| crystal | space group | theory | remark | result | measured |
|---|---|---|---|---|---|
| Mg2Zn5O7 | R3m | MACE-MPA-0 (machine-learned potential) | - | shear modulus (VRH average) 43.93 GPa; Hill Young's modulus E$_{H}$ 118.1 GPa; C$_{11}$ 203.2 GPa; C$_{12}$ 96.26 GPa; C$_{13}$ 79.84 GPa; C$_{33}$ 214.5 GPa | - |
| antifluorite Mg$_{2}$Pb | - | GGA-PBEsol | - | shear modulus (VRH average) 22.57 GPa; Hill Young's modulus E$_{H}$ 56.70 GPa; C$_{11}$ 64.82 GPa; C$_{12}$ 25.67 GPa; C$_{44}$ 24.83 GPa; polycrystalline Poisson's ratio ν (Hill average) 0.256 | shear modulus = 28.3 GPa, Young's modulus = 68.2 GPa, C11 = 71.7 GPa, C12 = 22.1 GPa, C44 = 30.9 GPa, Poisson's ratio = 0.21 |
| Ga$_{3}$V$_{3}$N$_{8}$ | P-6, hexagonal | PET-OMAD-S (machine-learned potential) | - | shear modulus (VRH average) 41.41 GPa; Hill Young's modulus E$_{H}$ 114.2 GPa; C$_{11}$ 208.2 GPa; C$_{12}$ 136.1 GPa; C$_{13}$ 113.7 GPa; C$_{33}$ 277.1 GPa | - |
| rock-salt CsH | Fm-3m, cubic | GGA-PBE | - | shear modulus (VRH average) 6.87 GPa; Hill Young's modulus E$_{H}$ 16.50 GPa; C$_{11}$ 21.11 GPa; C$_{12}$ 3.21 GPa; C$_{44}$ 5.76 GPa | - |
| TiMoCN | R3m | SevenNet-0 (machine-learned potential) | - | shear modulus (VRH average) 58.49 GPa; Hill Young's modulus E$_{H}$ 163.2 GPa; C$_{11}$ 346.8 GPa; C$_{12}$ 251.6 GPa; C$_{13}$ 211.8 GPa; C$_{33}$ 311.1 GPa | - |
| HfGeO$_{4}$ | I-4m2, tetragonal | PET-OMat-S (machine-learned potential) | - | shear modulus (VRH average) 57.71 GPa; Hill Young's modulus E$_{H}$ 155.9 GPa; C$_{11}$ 299.7 GPa; C$_{12}$ 101.6 GPa; C$_{13}$ 131.9 GPa; C$_{33}$ 236.8 GPa | - |
| CdSnAl$_{4}$O$_{8}$ | F-43m, cubic | SevenNet-l3i5 (machine-learned potential) | - | shear modulus (VRH average) 36.20 GPa; Hill Young's modulus E$_{H}$ 101.3 GPa; C$_{11}$ 224.0 GPa; C$_{12}$ 137.5 GPa; C$_{44}$ 32.13 GPa | - |
| V$_{2}$O$_{5}$ | P-1, triclinic | PBE+D3(BJ) | - | shear modulus (VRH average) 26.35 GPa; Hill Young's modulus E$_{H}$ 68.79 GPa; energy relative to the Pmmn phase 21.51 meV atom⁻¹ | - |
| MnFeNi2 | P4/mmm | MACE-MPA-0 (machine-learned potential) | not the ground state | shear modulus (VRH average) 98.45 GPa; Hill Young's modulus E$_{H}$ 246.4 GPa; C$_{11}$ 215.4 GPa; C$_{12}$ 106.5 GPa; C$_{13}$ 136.4 GPa; C$_{33}$ 359.1 GPa | - |
| marcasite-type RuAs$_{2}$ | - | LDA | - | shear modulus (VRH average) 114.2 GPa; Hill Young's modulus E$_{H}$ 278.7 GPa; polycrystalline Poisson's ratio ν (Hill average) 0.220; speed of sound (longitudinal, polycrystalline) 6.168 km s⁻¹; aggregate shear-wave velocity V$_{S}$ 3.694 km s⁻¹ | - |
| Ba$_{3}$ZrNb$_{2}$O$_{9}$ | P4/mmm, tetragonal | MACE-MPA-0 (machine-learned potential) | - | shear modulus (VRH average) 75.63 GPa; Hill Young's modulus E$_{H}$ 195.0 GPa; polycrystalline Poisson's ratio ν (Hill average) 0.289; speed of sound (longitudinal, polycrystalline) 6.372 km s⁻¹; aggregate shear-wave velocity V$_{S}$ 3.470 km s⁻¹; θ$_{D}$ from elastic constants 470.6 K | - |
| CdTe | - | MACE-MPA-0+D3(BJ) (machine-learned potential) | - | shear modulus (VRH average) 10.53 GPa; Hill Young's modulus E$_{H}$ 28.93 GPa; C$_{11}$ 44.88 GPa; C$_{12}$ 34.85 GPa; C$_{44}$ 17.22 GPa; polycrystalline Poisson's ratio ν (Hill average) 0.374 | shear modulus = 14 GPa (polycrystal, 298 K), Young's modulus = 37.3 GPa, C11 = 53.5 GPa (cubic), C12 = 37.4 GPa (293 K), C44 = 20.44 GPa (zincblende, 300 K), Poisson's ratio = 0.41 (zincblende) |
| ordered Ga$_{0.5}$Al$_{0.5}$Sb | P-4m2, tetragonal | GGA-PBEsol | - | shear modulus (VRH average) 30.09 GPa; Hill Young's modulus E$_{H}$ 75.92 GPa; C$_{11}$ 98.86 GPa; C$_{12}$ 21.66 GPa; C$_{13}$ 39.03 GPa | - |
| Ta$_{3}$WMo$_{4}$N$_{4}$ | P4mm, tetragonal | PET-MAD-S 1.6 (machine-learned potential) | - | shear modulus (VRH average) 141.6 GPa; Hill Young's modulus E$_{H}$ 358.8 GPa; C$_{11}$ 437.8 GPa; C$_{12}$ 219.5 GPa; C$_{13}$ 140.4 GPa; C$_{33}$ 436.5 GPa | - |
| In$_{3}$ScAl$_{2}$N$_{6}$ | Cm, monoclinic | PET-OMAD-S (machine-learned potential) | - | shear modulus (VRH average) 61.32 GPa; Hill Young's modulus E$_{H}$ 161.9 GPa; polycrystalline Poisson's ratio ν (Hill average) 0.320; speed of sound (longitudinal, polycrystalline) 6.544 km s⁻¹; aggregate shear-wave velocity V$_{S}$ 3.364 km s⁻¹; θ$_{D}$ from elastic constants 471.4 K | - |
| fluorite-type PtAl$_{2}$ | - | PET-OMat-S (machine-learned potential) | - | shear modulus (VRH average) 20.01 GPa; Hill Young's modulus E$_{H}$ 57.15 GPa; C$_{11}$ 151.0 GPa; C$_{12}$ 122.6 GPa; C$_{44}$ 25.24 GPa | - |
| Ni3Ag3Sn2 | Pmm2 | SevenNet-0 (machine-learned potential) | - | shear modulus (VRH average) 19.19 GPa; Hill Young's modulus E$_{H}$ 54.06 GPa | - |
| 4H-Au | P63/mmc | EAM (force field) | - | shear modulus (VRH average) 27.98 GPa; Hill Young's modulus E$_{H}$ 79.49 GPa; C$_{11}$ 210.0 GPa; C$_{12}$ 155.7 GPa; C$_{13}$ 135.4 GPa; C$_{33}$ 223.9 GPa | Au (Fm-3m): shear modulus = 27 GPa (polycrystal, pure, annealed); Au (fcc, Fm-3m): Young's modulus = 79 GPa (293 K, annealed) |
| TiSiO4 | P2 | rigid-ion Morse (force field) | - | shear modulus (VRH average) 23.65 GPa; Hill Young's modulus E$_{H}$ 49.73 GPa; polycrystalline Poisson's ratio ν (Hill average) 0.052; speed of sound (longitudinal, polycrystalline) 4.479 km s⁻¹; aggregate shear-wave velocity V$_{S}$ 3.080 km s⁻¹; θ$_{D}$ from elastic constants 400.1 K | - |
| GeNb$_{2}$O$_{6}$ | R3, rhombohedral | MACE-MPA-0 (machine-learned potential) | - | shear modulus (VRH average) 32.71 GPa; Hill Young's modulus E$_{H}$ 81.58 GPa; C$_{11}$ 131.4 GPa; C$_{12}$ 69.38 GPa; C$_{13}$ 8.33 GPa; C$_{33}$ 83.78 GPa | - |
| Fe$_{3}$Co$_{2}$ | C2/m, monoclinic | EAM (force field) | - | shear modulus (VRH average) 70.97 GPa; Hill Young's modulus E$_{H}$ 188.7 GPa | - |
| fcc Sc | - | PET-OMat-S (machine-learned potential) | - | shear modulus (VRH average) 20.47 GPa; Hill Young's modulus E$_{H}$ 53.91 GPa; C$_{11}$ 63.30 GPa; C$_{12}$ 42.00 GPa; C$_{44}$ 31.63 GPa; polycrystalline Poisson's ratio ν (Hill average) 0.317 | Sc (P63/mmc): shear modulus = 28.8 GPa (296 K, low reliability), Poisson's ratio = 0.279 (polycrystal, 295 K); Sc (α, P63/mmc): Young's modulus = 74.4 GPa (300 K) |
| LuGa$_{2}$AlO$_{6}$ | R3, rhombohedral | MACE-MPA-0 (machine-learned potential) | - | shear modulus (VRH average) 77.61 GPa; Hill Young's modulus E$_{H}$ 204.1 GPa; C$_{11}$ 319.0 GPa; C$_{12}$ 157.3 GPa; C$_{13}$ 110.2 GPa; C$_{33}$ 276.8 GPa | - |
| AlInGa2O6 | P-3m1 | SevenNet-l3i5+D3(BJ) (machine-learned potential) | - | shear modulus (VRH average) 68.64 GPa; Hill Young's modulus E$_{H}$ 184.0 GPa; C$_{11}$ 280.8 GPa; C$_{12}$ 193.2 GPa; C$_{13}$ 120.9 GPa; C$_{33}$ 301.2 GPa | - |